At the LDA level, the (100) surface of HInO2 (Pmn21) (6.5 Å film) shows a conduction band minimum below the vacuum level of 5.15 eV.

According to BLYP, intermetallic RhPt (R-3m) (remark: doubtful: it includes the strain energy of another functional's geometry) has an enthalpy of formation of 0.04 eV/atom.

At the WC level, GeS2 (P3221) (remark: doubtful: it includes the strain energy of another functional's geometry) shows an enthalpy of formation of -0.25 eV/atom. Experiment gives GeS2 (phase not stated) a formation enthalpy of -125.4 kJ/mol (298 K).

At the PBE+D3 level, Si_N in a sheet of BN (substitution level 1/16) shows a total spin magnetic moment of the cell of 1 Bohr magnetons and a largest on-site spin moment of 0.150 Bohr magnetons.

According to HSE06@PBE, a 2D slab of CdTeMoO6 (P-421m) (2-layer stack) has a calculated smallest direct gap of 4.724 eV. Experimentally, bulk CdTeMoO6 (tetragonal, P-421m) has a band gap of 3.59 eV.

At the PBEsol level, a neutral Al-on-In antisite (site 2 of 3) in In3AlN4 (Pm) (32-atom cell) shows a calculated maximum gap around the Fermi energy of 0.553 eV and a calculated HOMO-LUMO energy gap ΔEHL of 0.553 eV.

At the PBE level, a zinc-blende ZnTe(110) slab (t_film = 6.6 Å) shows a conduction band minimum below the vacuum level of 3.55 eV. When ZnTe (F-43m) is measured, the electron affinity is 3.53 eV.

At the PBE0@PBE level, a cristobalite-type GeO2(001) slab (P41212) (t_film = 9.0 Å) shows a calculated energy gap of 4.81 eV. Experiment gives bulk GeO2 (amorphous) an optical gap of 5.6 eV (absorption edge, fused glass).

At the HSE06@PBE level, Al_Ga^0 in GaAl2N3 (gallium aluminum nitride) (Cmc21) (48-atom simulation cell) shows a calculated maximum gap around the Fermi energy of 4.791 eV and a calculated HOMO-LUMO energy gap ΔEHL of 4.791 eV. Experimentally, GaAl2N3 (alloy, P63mc) has a band gap of 4.87 eV (film, optical transmittance and reflectance).

According to HSE06@PBE, a 2D slab of PtP2SnSe6 (C2) (1-layer slab) has a conduction band minimum below the vacuum level of 4.29 eV.

At the PBEsol level, a BGaAlP3(010) slab (Imm2) (t_film = 3.6 Å) shows an E_vac − E_VBM of 5.22 eV.

According to PBEsol, an ordered PtS0.5SeTe0.5(010) slab (Cm) (t_film = 7.6 Å) has a mean NN distance of 2.410 Å, a slab thickness between the outermost nuclei of 6.245 Å and a shortest interatomic distance of 2.261 Å.

At the SevenNet-l3i5 (machine-learned potential) level, ordered Na2Si0.5Ge0.5S2O (Cm) shows an enthalpy of formation of -1.34 eV/atom.

According to PBE, Cu_Si (site 1 of 5) in ordered CoNiSi3.5Ge0.5 (Fmm2) (substitution level 1/14) has a lattice parameter a of 7.657 Å, a length of lattice vector b of 7.673 Å, a c of 10.90 Å, an average distance from the dopant site to its 4 nearest neighbors of 2.449 Å and a volumetric strain based on volume per atom of 0.100 %.

According to r2SCAN, V_P^0 (3-fold site) in AlB3N2P2 (Cm) (32-atom simulation cell, with respect to the elemental phases) (remark: doubtful: it includes the strain energy of another functional's geometry) has a formation enthalpy of 1.99 eV.

According to r2SCAN+D3(BJ), V_Ga^0 (site 1 of 8) in a sheet of ordered GaSe0.625S0.375 (32-atom simulation cell) (remark: doubtful) has a vacuum work function of 6.19 eV.

At the PBEsol level, Ga substituting for Ge in Cd3GeS4 (R3m) (1 in 4) shows a substitution energy E_sub of -0.26 eV.

According to PBEsol, the (100) face of W2MoSi6 (tungsten molybdenum silicide) (C2/m) (t_film = 11.7 Å) has an E_surf of 2.77 J m-2.

According to PBE+D3(BJ), a 2D slab of NbWReS6 (niobium tungsten rhenium sulfide) (Cm) (1-layer slab) has an enthalpy of formation of -0.90 eV/atom.

At the LDA level, the (100) face of RhCuF8 (rhodium copper fluoride) (Imm2) (t_film = 6.2 Å) shows a calculated energy gap of 0.00 eV.

At the PET-OMat-S (machine-learned potential) level, ordered CdS0.2Te0.8 (R3m) shows a cell volume per atom of 34.2 Å³ per atom.

According to LDA, Ge3Si (R-3m) (under +1% of biaxial strain in the (0001) plane ({111} on the underlying cubic axes)) has a calculated HOMO-LUMO energy gap ΔEHL of 0.000 eV.

At the SevenNet-l3i5 (machine-learned potential) level, K4HfZrF12 (C2) shows an enthalpy of formation of -3.46 eV/atom.

At the PBEsol level, ordered Sn0.5Ge0.25Si0.25 (R3m) shows a lattice parameter a of 4.279 Å, a c of 20.94 Å, a density of 5.072 g/cm³, a mean NN distance of 2.608 Å and a smallest separation between two non-hydrogen atoms of 2.597 Å.

According to PET-OMAD-S (machine-learned potential), ordered Sc0.5Al0.5N (P4/mmm) has a Debye temperature from elastic constants of 982.4 K.

At the PBEsol level, the (100) surface of Co2PtAl (I4/mmm) (5.5 Å film) shows a mean NN distance of 2.512 Å, a slab thickness between the outermost nuclei of 3.668 Å and a shortest interatomic distance of 2.484 Å.

According to PBE, V_Ta^0 (site 1 of 2) in LuScTa2O8 (lutetium scandium tantalum oxide) (C2) (24-atom simulation cell, with respect to the elemental phases) has a formation enthalpy of 16.36 eV.

At the r2SCAN level, AlIn5P2As3Sb (P1) shows a density of 5.075 g/cm³, a mean NN distance of 2.537 Å, a lattice parameter a of 6.997 Å, a length of lattice vector b of 7.376 Å, a c of 7.376 Å and a mean Al–neighbor distance (4 nearest neighbors) of 2.481 Å.

At the r2SCAN level, an orthorhombic ZnSiN2(100) slab (t_film = 5.2 Å) shows a conduction band minimum below the vacuum level of 3.00 eV.

According to AM05, the (11-20) face of InGaZnO4 (indium gallium zinc oxide) (R3m) (t_film = 5.0 Å) has a conduction band minimum below the vacuum level of 4.42 eV.

At the PBE level, Ru_In (next to 1 As and 3 P) in In3P2As (P3m1) (substitution level 1/12) (remark: doubtful) shows a total spin magnetic moment of the cell of 0.100 Bohr magnetons and a largest on-site spin moment of 0.041 Bohr magnetons.

At the LDA level, an intermetallic W4Ag(110) slab (I4/mmm) (t_film = 4.6 Å) (remark: doubtful: it includes the strain energy of another functional's geometry) shows an E_surf of 2.76 J m-2.